First-principles data

We ran vdW-DF-cx on ordered Sr0.25Ca0.75Mg (P4/mmm, tetragonal) and found that its volume is 31.8 Å³/atom.

When HfTi2S6 (C2/m, monoclinic) is calculated with SevenNet-l3i5 (machine-learned potential), the volume is 20.7 Å³/atom.

We ran GGA-PBEsol on TaWS5 (C2/c, monoclinic) (at 3 gigapascals) and found that its volume is 20.4 Å³/atom.

When BaFeN3 (Pmc21, orthorhombic) is calculated with r²SCAN, the volume is 17.2 Å³/atom.

We ran HSE on RuAl2 (Fddd, orthorhombic) (+1.2% strain applied along the [010] axis) and found that its volume is 13.7 Å³/atom.

We ran HSE on HfNi4S4 (I-42m, tetragonal) ((110) in-plane biaxial strain of +0.5%) and found that its volume is 16.5 Å³/atom.

When GeBi2Se4 (R-3m, rhombohedral) is calculated with PET-OMat-S (machine-learned potential), the volume is 26.5 Å³/atom.

We ran r2SCAN+rVV10 on ordered TaPtSe2.5Te1.5 (P3m1, trigonal) and found that its volume is 24.2 Å³/atom.

We ran PET-MAD-S 1.6 (machine-learned potential) on ordered In0.2Ga0.6Al0.2Sb (Cm, monoclinic) (+1.5% strain applied along the [1-100] axis) and found that its volume is 30.4 Å³/atom.

When V3Rh3Co2 (Immm) (at 12 GPa) is calculated with GGA-PBEsol, the volume is 11.8 Å³/atom.

When Ti5Ag3Ga2 (P3m1, trigonal) is calculated with r²SCAN, the volume is 16.9 Å³/atom.

We ran GGA-PBEsol on SrMnBi2 (I-4m2, tetragonal) (at 1.5 gigapascals) and found that its volume is 27.3 Å³/atom. As measured, SrMnBi2 (I4/mmm) at ambient pressure has a volume of 30.32 Å³/atom (diffraction).

We ran r²SCAN on Hf5Ga2C3 (R-3m, rhombohedral) and found that its volume is 15.4 Å³/atom.

When NbSnPtSe6 (R3) is calculated with BEEF-vdW, the volume is 27.4 Å³/atom.

We ran r²SCAN on Na5CuO2Te (P4/mmm, tetragonal) and found that its volume is 20.3 Å³/atom.

When InB3NP3 (Pm) is calculated with SOGGA, the volume is 12.9 Å³/atom.

When K3AuS2 (R32, rhombohedral) is calculated with HSE, the volume is 40.3 Å³/atom.

When ordered Si0.5Ge0.5 (P63mc, hexagonal) is calculated with GGA-PBEsol, the volume is 21.2 Å³/atom.

We ran r²SCAN on HfWO5 (C2/m, monoclinic) (+1% strain applied along the [001] axis) and found that its volume is 14.1 Å³/atom.

We ran CAM-B3LYP on BaLaFeSnO6 (Pc, monoclinic) (remark: not the ground state) and found that its volume is 13.2 Å³/atom.

We ran r²SCAN on MgCu2SiSSe3 (Cm, monoclinic) (ordered, space group Cm, 67% unlike pairs) and found that its volume is 21.0 Å³/atom.

When Y2Pt6B (Fm-3m, cubic) is calculated with GGA-PBEsol, the volume is 16.0 Å³/atom.

When TiCo2Si6 (P-3m1, trigonal) ((11-20) in-plane biaxial strain of -1%) is calculated with GGA-PBEsol, the volume is 13.7 Å³/atom.

We ran GGA-PBEsol on ordered Ba0.5Sr0.5CdZnN2 (Amm2, orthorhombic) and found that its volume is 17.4 Å³/atom.

When AlBSb2 (R3m, rhombohedral) is calculated with r²SCAN, the volume is 23.7 Å³/atom.

We ran SevenNet-l3i5 (machine-learned potential) on SrPd2GaP (I4mm, tetragonal) and found that its volume is 19.1 Å³/atom.

When GaAl2As3 (P3m1, trigonal) ((0001) in-plane biaxial strain of +1.2%) is calculated with GGA-PBEsol, the volume is 23.4 Å³/atom.

We ran SCAN0 on Rb2CaMgSb2 (P-4m2, tetragonal) (+1% strain applied along the [001] axis) and found that its volume is 37.1 Å³/atom.

When SrCu2O2 (I41/amd) (+1% biaxial strain in the (100) plane) is calculated with r²SCAN, the volume is 14.8 Å³/atom.

When C8H26Al2N4 (P-1, triclinic) (at 4.5 gigapascals) is calculated with rVV10, the volume is 6.8 Å³/atom.

When cubic perovskite CsZnF3 is calculated with HSE, the volume is 15.3 Å³/atom.

We ran r²SCAN on HfZr2Pd4As4 (Pm, monoclinic) (+1.5% strain applied along the [001] axis) and found that its volume is 18.2 Å³/atom.